Calculated properties

At the BLYP level, Ba3Dy2P4S16 (space group No. 60) (remark: 4f levels left out) shows a calculated band gap of 2.37 eV. Measurements on Th2S3 (Pnma) find a formation enthalpy of -258.6 kcal/mol (298 K, solution calorimetry). At the DFT-r2SCAN level, thorium sesquisulfide (space group No. 62) shows a formation energy of -2.23 eV/atom. According to DFT-PBE, terbium tetraboride (space group No. 127) has an elastic constant C33 of 434 GPa, an elastic constant C44 of 112 GPa and an elastic constant C66 of 132 GPa. According to r2SCANh, corundum-type Co4Nb2O9 has a calculated least direct gap of 2.56 eV. In experiments on TiPtSn (F-43m), a = 6.16 Å (diffraction). According to revPBE+D3, half-Heusler TiPtSn (space group F-43m) has a lattice constant a of 6.132 Å. Experiment gives RbH (Fm-3m) a formation enthalpy of -12 kcal/mol (rock-salt, 298 K). According to PET-OMATPES (a learned potential that was trained on r2SCAN), at its own relaxed structure and not DFT's, rock-salt RbH (space group Fm-3m) has a formation energy of -0.32 eV/atom. In the lab, Dy2S3 (Pnma) shows a = 10.609, b = 3.864, c = 10.429 Å (diffraction, on the paper's own axes). At the HSE06+D3 level, alpha-dysprosium(III) sulfide shows a lattice constant a of 7.154 Å, a lattice constant b of 3.824 Å and a lattice constant c of 14.902 Å. According to HSE06+D3, Sr2CdGe2OS6 (space group No. 113) has a volume of 23.2 Å³/atom. As measured, Sn3N4 (Fd-3m) has a shear modulus of 64 GPa (γ, spinel, nanoindentation). According to vdW-DF2, spinel tin nitride has an isotropic shear modulus of 83.4 GPa, an isotropic Young's modulus of 205 GPa, an isotropic Poisson's ratio of 0.228, an elastic constant C11 of 198 GPa, an elastic constant C12 of 89.1 GPa and an elastic constant C13 of 89.1 GPa. According to B3LYP, omega-tungsten diboride has an isotropic shear modulus of 225 GPa, an isotropic Young's modulus of 549 GPa, an isotropic Poisson's ratio of 0.217, an elastic constant C11 of 602 GPa, an elastic constant C12 of 133 GPa and an elastic constant C13 of 190 GPa. At the PBE0 level, Ga2Sn2S5 (space group No. 33) shows a formation energy of -0.66 eV/atom. At the BEEF-vdW level, K4Nb2S11 (space group No. 29) shows a formation energy of -0.96 eV/atom. At the DFT-PBE level, monoclinic WO2 (space group P21/c) shows a spin moment of W of 0.00 μB. As measured, SrH2 (Pnma) has a formation enthalpy of -42.3 kcal/mol (distorted PbCl2 type). At the rev-vdW-DF2 level, cotunnite-type strontium hydride shows a formation energy of -0.63 eV/atom. Experiment gives La (P63/mmc) a bulk modulus of 27.9 GPa (α, 298 K). At the r2SCAN0 level, dhcp La (space group P63/mmc) shows a bulk modulus of 24 GPa. At the DFT-r2SCAN level, Mn4Nb2O9 (space group No. 165) shows a formation energy of -2.43 eV/atom. In experiments on NaNO2 (Imm2), a = 3.665, b = 5.358, c = 5.67 Å (diffraction, on the paper's own axes). At the vdW-DF-cx level, NaNO2 (space group Imm2) shows a lattice constant a of 3.580 Å, a lattice constant b of 5.467 Å and a lattice constant c of 5.594 Å. In experiments on GeS (Pnma), a = 10.494, b = 3.642, c = 4.305 Å (orthorhombic layered, single crystal, 300 K, single-crystal XRD, on the paper's own axes). According to BLYP, orthorhombic GeS (space group Pnma) (remark: it relaxed far from the starting structure) has a lattice constant a of 22.177 Å, a lattice constant b of 3.679 Å and a lattice constant c of 5.001 Å. At the BEEF-vdW level, CrAs (space group Pnma) shows an isotropic shear modulus of 60.2 GPa, an isotropic Young's modulus of 140 GPa, an isotropic Poisson's ratio of 0.164, an elastic constant C11 of 127 GPa, an elastic constant C12 of 44.2 GPa and an elastic constant C13 of 40.6 GPa. In the lab, Ce2O3 (P-3m1) shows a formation enthalpy of -1796.2 kJ/mol, or -3.7233 eV/atom (298 K). According to SCAN, A-type cerium(III) oxide has a formation energy of -3.63 eV/atom. At the revPBE+D3 level, chromium germanium carbide MAX phase shows a volume of 10.8 Å³/atom. According to r2SCAN+rVV10, Heusler Co2TiAl has a volume of 12.2 Å³/atom. According to DFT-HSE06, uranium trisilicide (space group No. 221) has a spin moment of U of 1.42 μB. At the PBE0 level, AuBe5-type ZrNi5 (space group No. 216) shows a spin moment of Zr of 0.31 μB and a spin moment of Ni of 1.04 μB.